Computed values

Crystal  Symmetry  System  Theory  Volume [Å³/atom]  measured
zinc blende GaAs  F-43m  biaxially strained by -3% in the (111) plane  DFT (PBE)  22.6  unstrained GaAs (F-43m): volume = 22.59 Å³/atom (diffraction)
w-AlN  -  -  LAK  10.5  volume = 10.43 Å³/atom (diffraction)
tetragonal HgCd2Se3  I-4m2  -  PET-OMAD-S (machine-learned potential)  28.4  -
zinc blende ZnS  F-43m  -  TPSS  19.8  volume = 19.84 Å³/atom (diffraction)
c-BN  -  biaxially strained by +1% in the (111) plane  DFT (r2SCAN)  6.0  unstrained BN (F-43m): volume = 5.91 Å³/atom (diffraction)
L21 AlRu2Nb  -  P = 6 GPa  DFT (PBEsol)  14.0  AlRu2Nb (Fm-3m) at ambient pressure: volume = 14.43 Å³/atom (diffraction)
trigonal GaInScN3  P3m1  biaxially strained by +0.75% in the (0001) plane  PET-MAD-S 1.6+D3(BJ) (machine-learned potential)  11.0  -
rutile-type SiO2  -  uniaxial strain ε = -1.2% along [110]  non-SCC DFTB (tight binding)  7.4  unstrained SiO2 (P42/mnm): volume = 7.77 Å³/atom (diffraction)
fluorite-type Ga2Au  -  -  PBE+D3  19.0  volume = 18.57 Å³/atom (diffraction)
ZnO  F-43m  -  DFT (PBE)  12.3  ZnO (P63mc): volume = 11.90 Å³/atom (293 K, diffraction)
rock salt ScP  Fm-3m  -  DFT (PBEsol)  18.1  volume = 18.74 Å³/atom (diffraction)
rhombohedral MgGeN2  R3m  -  DFT (PBEsol)  12.0  -
C15 Ni2La  Fd-3m  -  PET-OMat-S (machine-learned potential)  16.5  volume = 16.56 Å³/atom (diffraction)
rock salt ScAs  Fm-3m  P = 8 GPa  MACE-MPA-0 (machine-learned potential)  19.1  ScAs (Fm-3m) at ambient pressure: volume = 20.39 Å³/atom (diffraction)
Fe2ZrSi2  I4/mmm  -  DFT-LDA  13.1  -
rutile-type RuO2  -  P = 1.5 GPa  GFN1-xTB (tight binding)  10.5  RuO2 (P42/mnm) at ambient pressure: volume = 10.46 Å³/atom (diffraction)
fluorite-type LaH2  -  -  DFT (PBEsol)  14.6  volume = 15.17 Å³/atom (diffraction)
tetragonal ordered Ti0.5Hf0.5C  P4/mmm  -  DFT-LDA  10.9  -
trigonal SiS2  P3221  -  DFT (PBEsol)  21.0  SiS2 (I-42d): volume = 21.34 Å³/atom (diffraction)
tetragonal NbP  I41md  -  DFT (PBE)  16.0  -
Nb4Al2CN  P-3m1  -  RPBE  14.7  -
antiperovskite PbCa3O  Pm-3m  -  DFT (PBE)  23.2  volume = 22.77 Å³/atom (diffraction)
3R-CaSi2  -  uniaxial strain ε = -1.2% along [1-100]  PET-OMat-S (machine-learned potential)  22.5  unstrained CaSi2 (P-3m1): volume = 22.25 Å³/atom (diffraction)
hexagonal AuLaGe  P63mc  -  DFT (r2SCAN)  23.9  volume = 23.45 Å³/atom (diffraction)
cubic TaKO3  -  P = 5 GPa  PET-OMat-S (machine-learned potential)  12.7  TaKO3 (Pm-3m) at ambient pressure: volume = 12.69 Å³/atom (298 K, diffraction)
fcc Ti  -  -  DFT (r2SCAN)  17.4  Ti (P63/mmc): volume = 17.66 Å³/atom (diffraction)
TiNi2Zr  Fm-3m  -  DFT (r2SCAN)  14.9  -
PtCu3  Pm-3m  -  DFT (PBEsol)  12.3  -
α-Sn  Fd-3m  P = 2 GPa  DFT (PBE)  34.8  Sn (Fd-3m) at ambient pressure: volume = 34.19 Å³/atom (diffraction)
CdTe  P63/mmc  -  PET-OMat-S (machine-learned potential)  29.3  CdTe (F-43m): volume = 34.01 Å³/atom (diffraction)
B2 CdLa  -  -  DFT-LDA  27.8  volume = 29.89 Å³/atom (diffraction)
CsCl-type RuHf  -  -  DFT (r2SCAN)  16.8  volume = 16.90 Å³/atom (diffraction)